Computed values

* antifluorite dipotassium selenide, -1.5% biaxial strain in the (001) plane: DFT (LDA) (remark: doubtful) harmonic mean of the directional hole effective masses 2.509 m₀
* ordered GaSe0.5S0.5 (P-6m2, No. 187), -1% uniaxial strain along [1-100]: revPBE+D3(BJ) harmonic mean of the directional hole effective masses 0.326 m₀
* nickel hexathiohypodiphosphate (NiPS3) (C2/m, No. 12): DFT-r2SCAN harmonic mean of the directional hole effective masses 1.017 m₀, maximum site-projected spin moment 1.357 μ_B [experiment: ordered moment = 1.05 μB (monoclinic layered honeycomb, for Ni, quoted from earlier experiment)]
* Cu2InAlO4 (C2/m): DFT-PBE (remark: doubtful) harmonic mean of the directional hole effective masses 3.687 m₀
* SiSSe (P3m1): PBE+D3(BJ) harmonic mean of the directional hole effective masses 0.539 m₀, G_VRH 31.70 GPa, VRH-averaged elastic modulus E 76.92 GPa, single-crystal elastic constant C11 182.7 GPa, single-crystal elastic constant C12 41.19 GPa
* ordered Cd0.5Zn0.5Te (P3m1, No. 156), -1% biaxial strain in the (0001) plane: DFT-r2SCAN harmonic mean of the directional hole effective masses 0.265 m₀, strain energy 1.834 meV/atom, average of the two in-plane principal stresses (tension taken as positive) -0.862 GPa
* cesium thallium trichloride (CsTlCl3) (Fm-3m, No. 225): DFT-PBEsol harmonic mean of the directional hole effective masses 0.568 m₀
* Mg3SSeTe (P3m1, No. 156), at 2 GPa: DFT-PBE harmonic mean of the directional hole effective masses 0.463 m₀
* GaYN2 (P3m1): DFT (LDA) (remark: doubtful) harmonic mean of the directional hole effective masses 1.704 m₀
* ordered Ge0.25Si0.75C (P3m1, No. 156), at 10 GPa: DFT-PBE harmonic mean of the directional hole effective masses 0.637 m₀
* ordered In0.5Ga0.5Se (P3m1, No. 156), +0.75% biaxial strain in the (0001) plane: GLLB-SC harmonic mean of the directional hole effective masses 0.271 m₀
* cubic perovskite rubidium tribromoplumbate, on the lattice of CsPbBr3: DFT-r2SCAN harmonic mean of the directional hole effective masses 0.178 m₀
* BaZrO3 (I4/mcm): GLLB-SC (remark: doubtful) harmonic mean of the directional hole effective masses 1.551 m₀
* LuAlZrO5 (Amm2, No. 38), at 6 GPa: DFT-PBEsol harmonic mean of the directional hole effective masses 1.747 m₀
* Zr2GeSiO8 (I-4): DFT-PBEsol harmonic mean of the directional hole effective masses 1.540 m₀
* YScInN3 (C2/m, No. 12): optB88-vdW harmonic mean of the directional hole effective masses 0.496 m₀
* ordered Cd0.5Zn0.5S (P3m1, No. 156), +1.5% biaxial strain in the (11-20) plane: DFT-PBEsol harmonic mean of the directional hole effective masses 0.415 m₀, strain energy 3.096 meV/atom, average of the two in-plane principal stresses (tension taken as positive) 1.642 GPa
* TiRuTe (F-43m, No. 216), +4.5% biaxial strain in the (111) plane, other dimensions held: rSCAN harmonic mean of the directional hole effective masses 0.512 m₀, strain energy 74.22 meV/atom, average of the two in-plane principal stresses (tension taken as positive) 12.46 GPa
* In2GaAlN4 (P3m1), -1% biaxial strain in the (0001) plane: DFT-PBEsol harmonic mean of the directional hole effective masses 0.265 m₀, strain energy 2.571 meV/atom, average of the two in-plane principal stresses (tension taken as positive) -3.124 GPa
* Sr2BN2Br (R-3m), -1% biaxial strain in the (0001) plane: revPBE+D3(BJ) (remark: doubtful) harmonic mean of the directional hole effective masses 3.284 m₀
* HfGe2SiO8 (Pm, No. 6): DFT-PBE harmonic mean of the directional hole effective masses 1.556 m₀
* ordered InCl0.5I0.5 (Amm2, No. 38), +1.2% biaxial strain in the (001) plane: rVV10 harmonic mean of the directional hole effective masses 0.350 m₀, strain energy 1.082 meV/atom, average of the two in-plane principal stresses (tension taken as positive) 0.426 GPa
* ordered GaP0.4As0.6 (Cm, No. 8), +4.5% uniaxial strain along [100]: DFT-PBEsol harmonic mean of the directional hole effective masses 0.105 m₀, strain energy 17.38 meV/atom, uniaxial tensile stress (negative in compression) 5.756 GPa
* cubic cesium tribromogermanate: DFT (LDA) harmonic mean of the directional hole effective masses 0.030 m₀
* Pb2SnTiO6 (P4mm, No. 99): DFT-r2SCAN harmonic mean of the directional hole effective masses 0.621 m₀
* Zn3S2Se (P3m1), at 6 GPa: rSCAN harmonic mean of the directional hole effective masses 0.369 m₀
* ordered GaSe0.75S0.25 (P3m1, No. 156): PBE+D3(BJ) harmonic mean of the directional hole effective masses 0.256 m₀
* Ba3ZrSn2O9 (Pmmm), on the lattice of Ba3ZrTi2O9: DFT-PBE (remark: doubtful) harmonic mean of the directional hole effective masses 1.209 m₀
* gamma-CuI (F-43m): DFT (LDA) harmonic mean of the directional hole effective masses 0.383 m₀ [experiment: hole mass = 1.4 m_e (from emission band temperature shift, exciton-electron collision emission)]
* AgNaF2 (R-3m, No. 166): DFT-PBEsol (remark: doubtful) harmonic mean of the directional hole effective masses 4.828 m₀
* KBBF (KBe2BO3F2), -2.25% biaxial strain in the (0001) plane: DFT (LDA) (remark: doubtful) harmonic mean of the directional hole effective masses 1.958 m₀
* GaAl2B3N6 (Cm, No. 8), +3% uniaxial strain along [100], other dimensions held: DFT-PBEsol harmonic mean of the directional hole effective masses 0.789 m₀, strain energy 9.608 meV/atom, uniaxial tensile stress (negative in compression) 11.48 GPa